- NbSe4W, ultrathin sheet: GFN1-xTB (tight binding) (remark: doubtful: it relaxed to a cell whose proportions differ from the given one's by over 8%) average DOS within approximately ±0.2 eV of the Fermi level 0.303 states/eV per atom
- AlCuRu2 [Pmn21], +3% biaxial strain in the (001) plane: PBEsol average DOS within approximately ±0.2 eV of the Fermi level 0.937 states/eV per atom, E(ε) − E(0) 24.30 meV per atom, direction-averaged in-plane stress σ_ip (positive for tension) 10.12 GPa
- Zr4CrN5 [I4/m]: LDA average DOS within approximately ±0.2 eV of the Fermi level 0.435 states/eV per atom, spin polarization near the Fermi level 23.72 %, highest spin moment of any atom 2.665 μB
- titanium nitride [Fm-3m], on the lattice of ZrN: optB88-vdW average DOS within approximately ±0.2 eV of the Fermi level 0.621 states/eV per atom, ⟨v_F⟩ 5.186 10⁵ m/s
- NaNbO2 [R-3m]: SCAN average DOS within approximately ±0.2 eV of the Fermi level 0.339 states/eV per atom
- ZrPdGe2Si2 [C2], on the lattice of ZrNiGe2Si2: r2SCAN+rVV10 average DOS within approximately ±0.2 eV of the Fermi level 0.450 states/eV per atom
- Mo3N4Ta [R-3m], at 1.5 GPa: PBEsol average DOS within approximately ±0.2 eV of the Fermi level 0.625 states/eV per atom
- GeTa [F-43m]: LDA average DOS within approximately ±0.2 eV of the Fermi level 0.812 states/eV per atom, ⟨v_F⟩ 3.909 10⁵ m/s, elastic constant C11 110.0 GPa, elastic constant C12 98.80 GPa, elastic constant C44 -15.44 GPa
- Cu3Ni3Sn2 [Pm], at 5 GPa: PBE average DOS within approximately ±0.2 eV of the Fermi level 0.470 states/eV per atom
- SiSn2 [Imma]: PBE average DOS within approximately ±0.2 eV of the Fermi level 0.109 states/eV per atom
- CoNiRuSi6 [P3m1]: LDA average DOS within approximately ±0.2 eV of the Fermi level 0.385 states/eV per atom
- AgAl3 [C2/m]: LDA average DOS within approximately ±0.2 eV of the Fermi level 0.349 states/eV per atom
- Mn2InB2 [Cmmm]: PBEsol average DOS within approximately ±0.2 eV of the Fermi level 0.734 states/eV per atom
- bismuth-II: r2SCAN+D3(BJ) (remark: doubtful) average DOS within approximately ±0.2 eV of the Fermi level 0.571 states/eV per atom, ⟨v_F⟩ 12.91 10⁵ m/s
- α-MnS [Fm-3m]: PBE (remark: not the ground state; doubtful) average DOS within approximately ±0.2 eV of the Fermi level 0.460 states/eV per atom, spin polarization near the Fermi level 9.01 %, Poisson's ratio (Hill) 0.218, longitudinal sound velocity v_l (polycrystalline) 5.086 km s⁻¹
- MoSi4W [C2/m], -2% biaxial strain in the (001) plane: PBEsol average DOS within approximately ±0.2 eV of the Fermi level 0.088 states/eV per atom, E(ε) − E(0) 19.05 meV per atom, direction-averaged in-plane stress σ_ip (positive for tension) -11.55 GPa
- C3Hf2Zr [Immm]: LAK average DOS within approximately ±0.2 eV of the Fermi level 0.114 states/eV per atom
- PdPtSn8 [C222], +3% uniaxial strain along [100]: LDA (remark: doubtful) average DOS within approximately ±0.2 eV of the Fermi level 0.413 states/eV per atom
- Bi2Sn3 [Pn-3m], +4.5% uniaxial strain along [111], other dimensions held: PBEsol (remark: doubtful: the k-mesh, or the interpolation on it, may be too coarse) average DOS within approximately ±0.2 eV of the Fermi level 0.389 states/eV per atom
- WReO6 [P4/mmm]: PBEsol average DOS within approximately ±0.2 eV of the Fermi level 0.163 states/eV per atom
- CsF3Hf [Pm-3m]: LDA average DOS within approximately ±0.2 eV of the Fermi level 0.750 states/eV per atom
- Ti2RuFeO6 [R3]: PBE (remark: doubtful) average DOS within approximately ±0.2 eV of the Fermi level 0.444 states/eV per atom
- orthorhombic platinum silicide [Pnma], -3.6% biaxial strain in the (001) plane, other dimensions held: r²SCAN (remark: doubtful: the k-mesh, or the interpolation on it, may be too coarse) average DOS within approximately ±0.2 eV of the Fermi level 0.204 states/eV per atom
- CaHfO6Ru2 [R32]: PBEsol average DOS within approximately ±0.2 eV of the Fermi level 0.536 states/eV per atom, spin polarization near the Fermi level -50.13 %, highest spin moment of any atom 0.733 μB
- Ge2Ni3PdSi2 [Pm], at 5 GPa: PBE average DOS within approximately ±0.2 eV of the Fermi level 0.269 states/eV per atom
- Si3CGe2 [P3m1], -4.5% biaxial strain in the (0001) plane: LDA average DOS within approximately ±0.2 eV of the Fermi level 0.252 states/eV per atom
- TiW3 [P2/m]: PBE average DOS within approximately ±0.2 eV of the Fermi level 0.854 states/eV per atom
- CdCo3O4 [Pm-3m]: revPBE (remark: not the ground state) average DOS within approximately ±0.2 eV of the Fermi level 1.634 states/eV per atom, spin polarization near the Fermi level -98.59 %, highest spin moment of any atom 2.641 μB
- Cr3N5V2 [R-3m], at 15 GPa: PBEsol (remark: doubtful) average DOS within approximately ±0.2 eV of the Fermi level 0.656 states/eV per atom
- VMo3P4 [Pmm2], +3% uniaxial strain along [001]: LDA average DOS within approximately ±0.2 eV of the Fermi level 0.576 states/eV per atom
- Cu2FeGeS4 [I-42m]: PBEsol average DOS within approximately ±0.2 eV of the Fermi level 0.323 states/eV per atom, spin polarization near the Fermi level -48.30 %, highest spin moment of any atom 2.980 μB; vs expt.: ordered moment 3.5 μB (for Fe, give or take 0.3, at 4.2 K, by neutron diffraction, on a powder)
- Hg4SSeTe2 [Pmm2]: SCAN (remark: doubtful) average DOS within approximately ±0.2 eV of the Fermi level 0.463 states/eV per atom